ThUCu4Si4 (P4/mmm)
functional: DFT (r2SCAN)
remark: the magnetic order is undecided
magnetic moment per atom: 0.00 μB/atom

1T-PtTe2, (0001)-oriented surface, slab: large
functional: DFT (r2SCAN)
E_ads(O) from r2SCAN: 2.27 eV
energy of adsorption of OH (r²SCAN meta-GGA): 1.07 eV
difference in adsorption energy (O minus OH) at the r2SCAN level: 1.20 eV

AsIZn2 (I-42d)
functional: QSGW with the vertex
bandgap Eg (QSGW + vertex): 2.67 eV
Eg^dir (QSGW + vertex): 2.67 eV

NdSbSc (I4/mmm)
functional: r2SCAN+rVV10
elastic shear modulus: 38 GPa
elastic modulus (E): 96 GPa

Al9BaNi2 (P6/mmm), (10-10)-oriented surface, non-spin-polarized
functional: DFT (r2SCAN)
γ_surf: 1.02 J/m2

beta-As2Te3 (R-3m)
functional: optB86b-vdW
magnetic moment per atom: 0.00 μB/atom

O8Sc2V3 (P-1)
functional: r2SCAN+U
formation energy per atom: -3.06 eV per atom

Mg3O7Sn2 (Cmc21)
functional: DFT (r2SCAN)
volume per atom: 11.0 Å^3/atom

BaCo2O6Sr (P-6m2)
functional: DFT (r2SCAN)
volume per atom: 12.4 Å^3/atom

AgLa5Te4 (I4/m)
functional: DFT (r2SCAN)
elastic shear modulus: 25 GPa
elastic modulus (E): 66 GPa

Mg3S2Se (Cc)
functional: r2SCAN+rVV10
volume per atom: 23.5 Å^3/atom

O4SnSr2 (Pbam)
functional: r2SCAN+rVV10
volume per atom: 14.7 Å^3/atom

Hf5N6Zr (P63/mmc)
functional: DFT (r2SCAN)
bulk elastic modulus: 270 GPa

Ge3Te4 (R-3m)
functional: DFT (r2SCAN)
formation energy per atom: -0.01 eV per atom

Mg24Ni7O32Pd (Pm-3m)
functional: r2SCAN+U
elastic shear modulus: 127 GPa
elastic modulus (E): 307 GPa

NpRu3Y2 (P4/mmm)
functional: DFT (r2SCAN)
computed VBM–CBM gap: 0.00 eV

O4TiZr (P21212)
functional: hybrid DFT (HSE06)
computed VBM–CBM gap: 4.35 eV
experiment: O4TiZr (alloy, Pbcn): band gap 3.65 eV (diffuse reflectance at room temperature)

Hf3OTa (Pm-3m)
functional: DFT (r2SCAN)
bulk elastic modulus: 169 GPa

Ba4Nb2O12W (R3m)
functional: a fit to the RPA's screening (on r2SCAN's bands)
range-separation parameter μ: 1.41 Å⁻¹

NTa2Zr (P4/nmm), (001)-oriented surface
functional: RPBE
RPBE ΔE_ads(*H): 0.29 eV
RPBE ΔE_ads(*N): 0.94 eV
ΔE_H* − ΔE_N* (RPBE): -0.656 eV

BeCa7O32Zr12 (Cm)
functional: DFT (r2SCAN)
formation energy per atom: -3.51 eV per atom

cubic O3SrTi, (100)-oriented surface
functional: DFT (r2SCAN)
VBM depth below vacuum: 4.22 eV
experiment: O3SrTi (cubic perovskite, Pm-3m): ionisation energy 7.5 eV ((001) face, photoelectron spectroscopy)

Ag4Pt7 (C2/m)
functional: DFT (r2SCAN)
formation energy per atom: -0.03 eV per atom

C3Ta2Ti2 (C2/m)
functional: DFT (r2SCAN)
bulk elastic modulus: 235 GPa

Bi2S2Se (Pnma), (100)-oriented surface
functional: r2SCAN+rVV10
γ_surf: 0.29 J/m2

Ag3InSr2 (Cm)
functional: DFT (PBEsol)
formation energy per atom: -0.32 eV per atom

La2MgO6Ru (R-3), N at an interstitial site
functional: DFT (r2SCAN)
remark: for that concentration alone
binding energy of a single interstitial N atom: -3.20 eV

Ba7BiNb4O24V4 (P1)
functional: hybrid DFT (HSE06)
density ρ: 6.67 g/cm3
energy above the lowest-energy combination of other phases: 52 meV atom⁻¹

Ag8Cd4FeS4Se12Sn3 (Cm)
functional: r2SCANh
density ρ: 5.49 g/cm3
energy above the lowest-energy combination of other phases: 29 meV atom⁻¹

Ge4Te3Se (P-1)
functional: r2SCAN+D4
magnetic moment per atom: 0.00 μB/atom

C3La2N6 (C2/m)
functional: DFT (r2SCAN)
elastic shear modulus: 30 GPa
elastic modulus (E): 80 GPa

B12Y (Fm-3m)
functional: r2SCAN+rVV10
density ρ: 3.46 g/cm3
energy above the lowest-energy combination of other phases: -15 meV atom⁻¹
atomization energy per atom: 6.42 eV per atom
density of states at the Fermi level: 0.07 per eV per atom
experiment: density 3.444 g/cm³ (UB12 type)